First-principles data

Q: What does DFT-HSE06 give for hexagonal AuCuIn2O4 (space group P-6m2, no. 187)?
A: The calculated band gap is 1.3 eV.

Task: estimate the B1WC result for cubic Mg3HgTe4 (space group P-43m, no. 215) (at 6 GPa).
Answer: calculated smallest direct gap 2.248 eV

Q: What does SevenNet-l3i5 (machine-learned potential) give for hexagonal TaSiC2 (space group P6_3mc, no. 186)?
A: The volume is 12 Å³ per atom.

Q: What does DSH give for cubic BAs (space group F-43m) (+1% uniaxial strain along [001])?
A: The calculated band gap is 1.8 eV.
Measurements on unstrained BAs (cubic (zinc blende), F-43m) find a band gap of 1.82 eV (single crystal, 300 K, UV-visible absorption).

Task: estimate the DFT-PBEsol result for rhombohedral CrRu2Si (space group R-3m, no. 166).
Answer: density 9.355 g/cm³, mean distance to the nearest neighbour 2.528 Å, lattice constant a 4.142 Å, lattice constant c 10.11 Å and mean distance from the Si site to its 8 nearest neighbours 2.534 Å

Task: estimate the DFT-PBEsol result for rhombohedral Be2CdZn2S5 (space group R3m, no. 160) (at 12 GPa).
Answer: static dielectric constant 8

Q: What does DFT-r2SCAN give for MgHgS2 (space group R3m)?
A: The lattice constant a is 4.107 Å, the lattice constant c is 19.95 Å, the density is 4.939 g/cm³, the mean distance to the nearest neighbour is 2.480 Å, the shortest distance from Hg to its first shell of neighbours is 2.554 Å and the longest distance from Hg to its first shell of neighbours is 2.562 Å.

Task: estimate the optB86b-vdW result for NiAs-type IrSn (space group P6_3/mmc, no. 194) (remark: without LO-TO splitting).
Answer: highest zone-center phonon 172 cm⁻¹

Q: What does DFT-HSE06 give for tetragonal K2MoOBr5 (space group I4mm, no. 107)?
A: The largest spin moment on one atom is 0.485 μB.

Task: estimate the DFT-PBEsol result for tetragonal Ag4SnSb (space group P4mm, no. 99).
Answer: bulk modulus 88 GPa

Q: What does DFT-r2SCAN give for tetragonal SrSnN2 (space group I-42d, no. 122)?
A: The electron effective mass is 0.25 electron masses.

Task: estimate the PET-OMAD-S (machine-learned potential) result for cubic Ca3NF3 (space group Pm-3m, no. 221) (remark: without LO-TO splitting).
Answer: highest zone-center phonon 398 cm⁻¹

Task: estimate the rMS-RPBEl result for rhombohedral RbSnAs (space group R3m, no. 160).
Answer: electron effective mass 0.09 electron masses

Q: What does DFT-r2SCAN give for tetragonal InGeS (space group P4/nmm, no. 129)?
A: The formation energy is -0.1 eV per atom.

Q: What does vdW-DF-C09 give for orthorhombic InGaB2As4 (space group Amm2, no. 38) (remark: doubtful: it includes the strain energy of another functional's geometry)?
A: The formation energy is 0.1 eV per atom.

Q: What does HSE06+D3(BJ) give for 2H-vanadium(IV) telluride?
A: The volume is 23 Å³ per atom.
Experimentally, VTe2 (C2/m) has a volume of 24.47 Å³/atom (diffraction).

Task: estimate the DFT (LDA) result for tetragonal HfZnAl2 (space group P4/mmm, no. 123).
Answer: calculated band gap 0.0 eV

Task: estimate the DFT-r2SCAN result for tetragonal HfSnTe4 (space group I-4, no. 82) (remark: doubtful).
Answer: static dielectric constant 13

Task: estimate the DFT-r2SCAN result for orthorhombic B2NP (space group Pmc2_1, no. 26) ((001) biaxial strain, ε = +3.6%).
Answer: energy relative to the unstrained cell 40.44 meV/atom and mean in-plane stress, positive in tension 19.51 GPa

Task: estimate the DFT-r2SCAN result for monoclinic Cr10MnCu (space group C2/m, no. 12) (remark: doubtful).
Answer: density of states within about 0.4 eV of the Fermi level 0.361 states/eV per atom, spin polarisation near the Fermi level -38.13 %, largest spin moment on one atom 3.308 μB and energy of mixing from Cr5Cu and Cr5Mn in the Cmmm structure -152.2 meV/atom

Task: estimate the PET-OMat-S (machine-learned potential) result for triclinic MnCr2Te4 (space group P-1, no. 2).
Answer: volume 25 Å³ per atom

Q: What does DFT-r2SCAN give for monoclinic Ag3As11 (space group Cm, no. 8) ((001) biaxial strain, ε = +2%)?
A: The lowest optical phonon at the zone centre (negative if imaginary) is 36.17 cm⁻¹.

Q: What does HSE06+BSE give for orthorhombic zirconium(IV) oxide (ZrO2) (space group Pnma, no. 62)?
A: The refractive index at 589 nm with excitons is 2.265.
Experiment gives ZrO2 (phase not stated) a refractive index of 2.19 (average index).

Q: What does DFT-PBEsol give for monoclinic HfTaPdSi2 (space group Cm, no. 8)?
A: The density of states within about 0.4 eV of the Fermi level is 0.345 states/eV per atom, the highest zone-centre vibration of the computed cell is 497.0 cm⁻¹ and the energy of mixing from Hf2PdSi2 and Ta2PdSi2 in the Immm structure is -14.86 meV/atom.